First-principles data

Compound & Space group & System & experiment & Method & Average volume per atom [Å³ per atom] \\
\hline
AsGa$_{2}$In$_{2}$P$_{2}$Sb & P2, #3 & - & - & DFT-LDA & 24.7 \\
CdCsI$_{6}$Sc & P312, #149 & - & - & DFT-LDA & 44.1 \\
Ba3WO6 & C2/m & - & - & r2SCAN meta-GGA & 16.9 \\
GaTaZr & Imma, #74 & - & - & PET-OMAD-S (machine-learned potential) & 18.4 \\
MgPdScSn & F$\bar{4}$3m, #216 & - & - & HSE06 hybrid DFT & 19.4 \\
As$_{2}$BaLu$_{2}$ & I4/mmm, #139 & - & - & HSE06 hybrid DFT & 29.5 \\
BFe & Cmcm, #63 & +1.2% isotropic strain within the (001) plane & unstrained BFe (Pnma): volume = 8.23 Å³/atom (300 K, diffraction) & MACE-MPA-0 (machine-learned potential) & 7.9 \\
AsBeLi & P4/nmm, #129 & - & volume = 14.57 Å³/atom (diffraction) & PET-OMat-S (machine-learned potential) & 14.5 \\
Cl$_{6}$HfLi$_{2}$ & R$\bar{3}$, #148 & - & - & rVV10 & 22.3 \\
Hg$_{2}$S$_{3}$TeZn$_{2}$ & P3m1, #156 & - & - & mBEEF & 25.0 \\
Au$_{2}$BaO$_{4}$ & I4$_{1}$/a, #88 & under uniaxial strain of -1.2% in the [001] direction & unstrained Au2BaO4 (I41/a): volume = 15.14 Å³/atom (diffraction) & r²SCAN+D3(BJ)-ATM & 15.2 \\
N$_{4}$TaV$_{3}$ & Cmm2, #35 & - & - & SevenNet-l3i5 (machine-learned potential) & 9.3 \\
SnPb6Si & P3m1 & - & - & HSEsol & 36.3 \\
Ba$_{4}$HIN$_{2}$ & R$\bar{3}$m, #166 & under uniaxial strain of +2.25% in the [0001] direction & - & AM05 & 27.9 \\
chalcopyrite As$_{2}$CdSn & I$\bar{4}$2d, #122 & - & - & DFT-LDA & 27.1 \\
half-Heusler GeIrTa & - & +1.6% isotropic strain within the (110) plane & - & r2SCAN meta-GGA & 18.2 \\